First-principles data

Formula; Space group; System; experimental value; Functional; Remark; Computed electronic band gap [eV]
rhombohedral MoSeTe; #160; 2D form, layer count 3; -; HSE06@PBE; -; 0.57
chalcopyrite magnesium silicon nitride; #122; (110) surface plane, slab thickness = 4.9 Å; bulk MgSiN2 (wurtzite-type superstructure, orthorhombic, Pna21): band gap = 5.6 eV (powder, X-ray absorption and emission spectroscopy); HSE06@PBE; -; 3.27
graphite (carbon); #194; -; band gap = 0.0 eV (graphite, 0 K); rSCAN; -; 0.00
SnSiGe2; I-42d; (110) surface, 8.4 Å film, hydrogen-capped; -; r2SCAN; -; 1.40
monoclinic Cd3Te2Se; #8; -; -; HSE06@PBE; -; 1.04
rhombohedral PbMgSSe; #160; (11-20) surface plane, slab thickness = 4.0 Å; -; HSE06@PBE; -; 3.32
GaAlNAs; P3m1; (11-20) surface, 5.3 Å film; -; PBEsol; -; 0.48
orthorhombic ordered NbAs0.5P0.5; #44; (010) surface plane, slab thickness = 3.4 Å; -; PBE; doubtful: the gap is so narrow that the bands may be crossed or inverted; 0.07